HSE06 run on lithium iodide [R-3] finished: average volume per atom = 44.3 A^3/atom [expt.: LiI (Fm-3m): volume 27.00 Å³/atom (diffraction)]
PBE run on ilmenite-type MnSnO3 [R-3] finished: maximum local magnetic moment = 4.05 Bohr magnetons, μ_0M_s = 0.00 T, lowest energy among non-FM spin configurations, referenced to FM = -40 meV per magnetic atom
r²SCAN run on Sm4Fe3PdO12 (samarium iron palladium oxide) [P21/c] finished: formation energy from the elements = -2.62 eV/atom
r²SCAN+rVV10 run on Cs1 F3 O1 V1 [P4mm] finished: average volume per atom = 16.4 A^3/atom [expt.: Cs1 F3 O1 V1 (Pbam): volume 17.16 Å³/atom (150 K, diffraction)]
r²SCAN run on Ca2HIO6 [P1] finished: ρ = 3.65 g/cm3, energy above the lowest-energy combination of other phases = 55 meV per atom, cohesive energy = 4.21 eV/atom
r²SCAN+rVV10 run on barium metaborate [P21/c] finished: magnetization M = 0.00 μB per atom
HSE06 run on Br1 Lu1 O2 Pb1 [Cmcm] finished: computed lowest direct bandgap = 4.44 eV
HSE06 with spin-orbit coupling run on Cu3PtTe2I3 [P-3m1] finished: computed VBM–CBM gap = 0.24 eV
r²SCAN run on K2BaSiO4 [I4/mcm] finished: formation energy from the elements = -2.62 eV/atom
PBE run on intermetallic CsNaPt [Pnma] finished: magnetization M = 0.00 μB per atom
r²SCAN run on YbMnSb2 (ytterbium manganese antimonide) [P4/nmm] finished: formation energy from the elements = -0.70 eV/atom
PBE run on La3V2N6 (lanthanum vanadium nitride) [I4/mmm] finished: average volume per atom = 13.9 A^3/atom [expt.: volume 14.01 Å³/atom (diffraction)]
r²SCAN+rVV10 run on Tl2HgSnSe4 (thallium mercury tin selenide) [C222] finished: ρ = 7.54 g/cm3, energy above the lowest-energy combination of other phases = 30 meV per atom, cohesive energy = 2.87 eV/atom [expt.: Tl2HgSnSe4 (tetragonal, I-42m): density 7.7871 g/cm³ (X-ray density)]
r²SCANh run on europous carbonate [P21/m] finished: r2SCANh band gap = 1.94 eV, offset of the lowest direct bandgap above the fundamental bandgap with the r2SCANh hybrid functional = 0.00 eV
r²SCAN+U run on Na2Fe2MoO5 [P-1] finished: maximum local magnetic moment = 4.02 Bohr magnetons, μ_0M_s = 0.00 T, lowest energy among non-FM spin configurations, referenced to FM = -72 meV per magnetic atom
r²SCAN run on LuBO3 [P21/c] finished: average volume per atom = 10.2 A^3/atom [expt.: LuBO3 (R-3c): volume 11.31 Å³/atom (diffraction)]
r²SCAN+rVV10 run on Cu2MnTe2 (copper manganese telluride) [C2/c] finished: ρ = 6.28 g/cm3, energy above the lowest-energy combination of other phases = 25 meV per atom, cohesive energy = 3.58 eV/atom
r²SCAN run on Sr2CoRuO6 (strontium cobalt ruthenium oxide) [P-1] finished: magnetization M = 0.00 μB per atom
r²SCAN+rVV10 run on Na2CaSe2 [Ima2] finished: formation energy from the elements = -1.56 eV/atom
G0W0@r²SCAN run on Ti2N2BrCl [Pc] finished: computed smallest vertical QP gap minus fundamental QP gap (G₀W₀ without e–h interaction) = 0.06 eV
r²SCAN+rVV10 run on BaAgAs (barium silver arsenide) [P63/mmc] finished: ρ = 6.49 g/cm3, energy above the lowest-energy combination of other phases = -79 meV per atom, cohesive energy = 3.77 eV/atom
the learned potential PET-OMATPES (at r²SCAN's structures) run on Ge1 Mn4 Se2 [I4/mmm] finished: formation energy predicted by a machine-learning potential = -0.465 eV/atom, MLIP energy relative to the mixture or to the other trial = 207 meV per atom, pressure predicted by a machine-learning interatomic potential for the DFT-relaxed cell = 3 GPa
r²SCAN+rVV10 run on Br3 Cs2 I3 Ni2 [P63/mmc] finished: computed VBM–CBM gap = 1.35 eV
HSE06 run on NaAgPdBr6 (sodium silver palladium bromide) [R3] finished: computed lowest direct bandgap = 1.60 eV